First-principles data

## trigonal PdRb2C2 (P-3m1, No. 164)
DFT-PBE results
atomic volume: 27.3 A^3/atom
measured: volume 26.30 Å³/atom (diffraction)

## TaMoCO (P3m1)
DFT-r2SCAN results
atomic volume: 10.9 A^3/atom